First-principles data

| Formula | Symmetry | System | Method | Remark | Result | observed |
|---|---|---|---|---|---|---|
| Pb3SnTi2O9 | Cm | +1% uniaxial strain along [010] | DFT-LDA | doubtful: the cell may not be fully relaxed | V/N 12.5 Å³/atom | - |
| Ti3Mo3Si5 | Cm | at 3 GPa | revTPSS | - | V/N 15.1 Å³/atom | - |
| I2K2P2Zn3 | Ima2, no. 46 | - | DFT (PBE) | - | harmonic mean of the directional hole effective masses 0.894 m_e | - |
| La2O6ScY | P3m1, no. 156 | - | DFT (PBE) | - | ΔH_f -3.38 eV per atom | - |
| B3N4Sc | Imm2, no. 44 | - | DFT (PBE) | doubtful: it includes the strain energy of another functional's geometry | ΔH_f -0.65 eV per atom | - |
| ordered Ta0.5Nb0.5Co3 | P-6m2, no. 187 | [0001] axis strained uniaxially by -2.4% | r2SCAN meta-GGA | - | N(E) within ~0.2 eV of E_F 0.854 states/eV per atom; total energy per atom referenced to zero strain 9.034 meV per atom; uniaxial tensile stress (negative in compression) -10.38 GPa | - |
| ordered In0.5Ga0.5S0.25Se0.75 | P3m1, no. 156 | [1-100] axis strained uniaxially by +1.5% | PBE+D3(BJ) | - | avg. transverse strain ε_T -0.391 % | - |
| ordered Sn0.25Ge0.25Si0.5O2 | C2, no. 5 | - | r2SCAN+rVV10 | - | electron band mass 0.54 m_e | - |
| IrMoSe2Te2 | P2/m, no. 10 | - | DFT (PBEsol) | - | N(E) within ~0.2 eV of E_F 0.412 states/eV per atom; spin polarisation near the Fermi level 18.17 %; max. atomic spin moment m_s 0.716 μB | - |
| I6LiRb2Sb | Fm-3m, no. 225 | - | DFT (PBEsol) | - | calculated min. direct gap 2.126 eV | - |
| CoMo2Ru | P3m1, no. 156 | - | r2SCAN meta-GGA | - | net magnetic moment μ 0.34 Bohr magnetons per atom | - |
| ordered Sn0.125Si0.875C | Pm, no. 6 | under +6.75% shear between [010] and [001] | GFN1-xTB (tight binding) | - | harmonic mean of the directional hole effective masses 1.079 m_e; total energy per atom referenced to zero strain 16.76 meV per atom; σ_shear 6.901 GPa | - |
| AsGa3P2 | P3m1, no. 156 | in the In3P2As lattice | GFN1-xTB (tight binding) | - | stiffness matrix element C44 24.64 GPa; Poisson's ratio from the Hill-averaged bulk and shear moduli 0.144; longitudinal sound velocity v_l (polycrystalline) 4.211 km s⁻¹; transverse elastic wave velocity in the polycrystal 2.716 km s⁻¹; Θ_D (elastic) 295.7 K | - |
| O3ScTi | Pm-3m, no. 221 | P = 4 GPa | PBE+rVV10L | - | N(E) within ~0.2 eV of E_F 0.537 states/eV per atom | - |
| In2BN2As | Imm2 | - | DFT (PBE) | doubtful: it includes the strain energy of another functional's geometry | ΔH_f -0.02 eV per atom | - |
| RbZn4As3 | P4/mmm | +1.5% biaxial strain in the (001) plane, other dimensions held | r2SCAN meta-GGA | doubtful: the gap is so narrow that the bands may be crossed or inverted | calculated band gap 0.14 eV | unstrained RbZn4As3 (P4/mmm): band gap 0.58 eV (polycrystal, Arrhenius fit of intrinsic resistivity above 595 K) |